| compound | space group | system | experiment | functional | remark | result |
|---|---|---|---|---|---|---|
| trigonal ScInAl₂N₄ | No. 156 | - | - | PET-MAD-S 1.6 (machine-learned potential) | - | energy of formation -1.23 eV per atom |
| TaNbO5 | P2/m | -0.5% biaxial strain in the (100) plane | - | DFT-PBEsol | - | energy relative to the unstrained cell 0.426 meV/atom; mean in-plane stress, positive in tension -0.394 GPa |
| monoclinic Ga₃P₂As | No. 8 | Cm ordering | - | PBE0@PBE | - | computed band gap 2.70 eV |
| rhombohedral InSbSe₃ | No. 160 | at the lattice parameters of BiSbSe₃ | - | DFT-PBEsol | - | density of states within about 0.2 eV of the Fermi level 0.453 states/eV per atom |
| monoclinic TiGeSi | No. 15 | - | - | PET-OMat-S (machine-learned potential) | - | energy of formation -0.47 eV per atom |
| trigonal Sr₃Hf₂ZrO₉ | No. 164 | - | - | DFT-PBE | - | computed smallest direct gap 3.862 eV |
| monoclinic ordered Mg₀.₃₇₅Zn₀.₆₂₅O | No. 8 | ε_biax = -2.25% in the (100) plane, all other strains zero | - | DFT (LDA) | - | mean electron mass 0.23 electron masses |
| Si2CO6 | C222 | - | - | DFT-PBEsol | - | volume 11.6 Å³ per atom |
| h-boron nitride | - | uniaxially strained by +1.5% along [1-100] | unstrained BN (hexagonal, P63/mmc): band gap = 6.4 eV (approximate) | r2SCAN+rVV10 | - | computed band gap 4.05 eV |
| cubic ordered Sn₀.₂₅Si₀.₇₅C | No. 215 | uniaxially strained by +0.8% along [111] | - | DFT (LDA) | doubtful | hole mass (harmonic mean over directions) 0.613 m_e |
| stannite Cu₂HgSnSe₄ | No. 121 | uniaxially strained by +4.5% along [001] | unstrained Cu2HgSnSe4 (I-42m): volume = 24.25 Å³/atom (diffraction) | DFT (LDA) | - | volume 23.7 Å³ per atom |
| Pb6S5Se | C2/m | -1.5% biaxial strain in the (100) plane | - | PET-OMat-S (machine-learned potential) | - | volume 27.1 Å³ per atom |